Calculated properties

Compound; Symmetry; Theory; V/N [Å^3/atom]; experimental value
ThIr4Pt8; I4/mmm; r2SCAN; 16.6; -
Sr2GaAl; R3m; r2SCAN+rVV10; 35.0; -
GeMoO₆P; P2₁/c; r2SCAN+U+rVV10; 12.4; -
Ti₄Ge₄BiSb₃; P4/nmm; r2SCAN; 19.1; -
cesium barium antimonide CsBaSb; Pnma; r2SCAN+rVV10; 47.2; -
β-Y₂Si₂O₇; C2/m; r2SCAN; 13.0; volume 12.92 Å³/atom (280 K, diffraction)
Ga4GeSiTe4; P3m1; r2SCAN+rVV10; 28.4; -
sodium hafnium telluride Na₂HfTe₃; R3̄; r2SCAN+rVV10; 29.2; -
MoCuIn26P26; R3m; r2SCAN+rVV10; 24.9; -
InGa2AlAs4; I-42m; r2SCAN+rVV10; 23.9; -
hexagonal Be₃N₂; -; r2SCAN+rVV10; 6.8; Be3N2 (Ia-3): volume 6.75 Å³/atom (diffraction)
praseodymium ruthenium germanide PrRuGe₂; Cmcm; r2SCAN; 20.4; -
IrInSn; F-43m; r2SCAN; 21.3; -
Gd₁₆Si₇O₄₀As; P1; r2SCAN; 13.1; -
lithium magnesium oxide Li₂MgO₂; P3̄m1; r2SCAN+rVV10; 8.4; -
Li5TlO4; Pmmn; r2SCAN; 11.0; Li5TlO4 (P42/nmc): volume 10.34 Å³/atom (diffraction)
Zn4TiW3O12; Cm; r2SCAN; 11.0; -
Li-Mg-Ni compound Li₈MgNi; R3̄m; r2SCAN; 19.4; -
V₂₄Si₂₄SbAs₂₂Te; Cm; r2SCAN; 14.4; -
Ca7Mg16PtF48; Cm; r2SCAN0; 12.9; -
Zr-In compound Zr₈In; I4/mmm; r2SCAN; 23.0; -
Pt-Cu-Al compound Pt₄Cu₄Al; I4/mmm; r2SCAN; 13.6; -
magnesium scandium hafnium telluride MgSc₂HfTe₆; P3̄1c; r2SCAN+rVV10; 29.6; -
SrSi₄O₉; C2; r2SCAN; 14.2; -
SrCu4Al; Cmmm; r2SCAN; 16.4; -
Sc₂CSe; P6₃/mmc; r2SCAN; 16.4; -
platinum thallium antimonide PtTlSb; F4̄3m; r2SCAN+rVV10; 23.5; -
BiAs₃O₆; P1̄; r2SCAN; 16.7; -
Cu-Zn-Al compound CuZn₂Al; Pmm2; r2SCAN; 13.6; -
sodium magnesium gallium telluride NaMg₂GaTe₄; Pc; r2SCAN+rVV10; 33.7; -
Co2NiBeSi4; R-3m; r2SCAN; 11.6; -
Ti-Ir-Au-Al compound Ti₂Ir₂Au₂Al; Amm2; r2SCAN; 15.5; -